Simulation summary

Crystal & Symmetry & System & Method & Remark & Result & lab value \\
\hline
CaGeO3 wollastonite & P-1 & Ag substituting for Ca (site 3 of 3), 1 in 6 & r²SCAN & - & cell spin magnetic moment 1 μB; largest on-site spin moment 0.476 μB & - \\
BaPd2Ge & No. 194 & (11-20) surface, 8.8 Å thick layer & BLYP & - & vacuum work function 2.39 eV & - \\
Ni2Mo3O8 & No. 186 & - & PBEsol & - & largest on-site spin moment 1.514 μB & ordered moment 1.1 μB (hexagonal, polar honeycomb M2Mo3O8 type, single crystal, for Ni, 2 K, single-crystal neutron diffraction) \\
Cs2K2HgSb2 & No. 166 & (11-20) surface, 6.1 Å thick layer & HSE06 & - & valence band maximum below the vacuum level 2.62 eV & - \\
NaCrF6 & Fm-3m & Ca substituting for Na, 1 in 4 & r2SCAN+rVV10 & doubtful: the run may have ended in a false, metastable or unconverged electronic or spin state & D(E) averaged from about 0.4 eV below to about 0.4 eV above E_F 0.391 states/eV per atom & - \\
PtNi3Al4 & No. 139 & (100) surface, 6.2 Å thick layer & HISS & doubtful & D(E) averaged from about 0.2 eV below to about 0.2 eV above E_F 0.322 states/eV per atom & - \\
W2NiIr3Co2 & No. 6 & - & PBEsol & - & D(E) averaged from about 0.4 eV below to about 0.4 eV above E_F 0.765 states/eV per atom; alloy formation enthalpy from the Ama2 parent compounds WIr2Co and WNi2Co 11.48 meV per atom & - \\
Zr2PdAl & P4/mmm & - & rev-vdW-DF2 & - & D(E) averaged from about 0.4 eV below to about 0.4 eV above E_F 0.760 states/eV per atom & - \\